Computed values

| crystal | symmetry | case | functional | result | experiment |
|---|---|---|---|---|---|
| CuAu-type PtNi | - | - | r²SCAN | largest atomic magnetic moment 0.97 μ_B; magnetisation μ_0M 0.57 T; magnitude of the spin polarization at the Fermi level 61 %; E(lowest non-FM order) − E(FM) 37 meV per magnetic atom | Ni0.5Pt0.5 (alloy, Fm-3m): ordered moment = 0.28 μB (for Ni, magnetic diffuse neutron scattering), saturation moment per atom = 0.22 μB (average moment per atom) |
| CoYC | No. 131 | - | r²SCAN | formation energy per atom -0.37 eV per atom | - |
| La3O4 | No. 166 | - | r²SCAN | volume 16.9 A^3/atom | - |
| VTi2O6 | No. 136 | - | PBEsol+DMFT at 600 K, paramagnetic | max. local √⟨m_z²⟩ (DMFT) 1.54 μ_B; DMFT long-time local moment along one axis in the paramagnetic state, maximum over sites 0.98 μ_B; PM-phase electronic gap within DMFT 0.6 eV | - |
| Co2BPSe6 | No. 1 | - | r2SCAN+rVV10 | mass per unit volume 5.84 g/cc; energy relative to the most stable decomposition products 157 meV/atom; E_coh 3.76 eV per atom; DOS at the Fermi level 0.51 per eV per atom | - |
| Sn6Ni6Ta5 | No. 8 | (010) slab, spin-restricted | r²SCAN | γ_surf 1.88 J m⁻² | - |
| Al23KO34 | No. 38 | - | HSE06 | volume 10.6 A^3/atom | - |
| KV3O8 (potassium trivanadate) | No. 11 | - | r2SCAN+rVV10 | volume 13.7 A^3/atom | - |